Crystal & Space group & Functional & Result & experiment \\
\hline
Cs2SeCl6 & Fm-3m & self-consistent phonons (a learned potential corrected by PBEsol, on DFT's structure as the potential relaxed it when warm) & atomic volume at 300 K from SCPH with a PBEsol-corrected machine-learning potential 31.78 Å³ per atom; anharmonicity measure σ^A at 300 K (SCPH, structure relaxed with a PBEsol-corrected MLIP) 0.29 & volume = 30.00 Å³/atom (diffraction) \\
CsZn₄P₃ & No. 123 & self-consistent phonons (a learned potential corrected by PBEsol, on DFT's structure as the potential relaxed it when warm) & atomic volume at 300 K from SCPH with a PBEsol-corrected machine-learning potential 21.05 Å³ per atom; anharmonicity measure σ^A at 300 K (SCPH, structure relaxed with a PBEsol-corrected MLIP) 0.32 & volume = 21.56 Å³/atom (200 K, diffraction) \\
SmSF & P4/nmm & self-consistent phonons (a learned potential corrected by PBEsol, on DFT's structure as the potential relaxed it when warm) & atomic volume at 300 K from SCPH with a PBEsol-corrected machine-learning potential 16.97 Å³ per atom; σ^A (300 K, SCPH, PBEsol-corrected MLIP) 0.23 & volume = 17.29 Å³/atom (diffraction) \\